Simulation summary

formula; space group; case; method; calculated band gap [eV]; measured
Zn2SnGeO6; R3; -; DFT (PBE); 1.19; -
Cs2AgYCl6; Fm-3m; -2% biaxial strain in the (001) plane; HSE06@PBE; 5.34; -
LaOBiS2; -; two-dimensional structure, biaxially strained in plane by +2%; DFT (PBEsol); 0.87; -
Si2GeO6; C2; -; hybrid DFT (HSE06); 6.70; -
LiNbS3; R3c; -; DFT (r2SCAN); 1.10; -
CoSe; P6_3/mmc; -; revPBE; 0.00; -
ZrTiO4; R-3m; -; DFT (PBEsol); 1.54; ZrTiO4 (alloy, Pbcn): band gap 3.65 eV (diffuse reflectance at room temperature)
TiSiO4; P-6m2; -0.5% uniaxial strain parallel to [11-20]; B3LYP; 5.69; -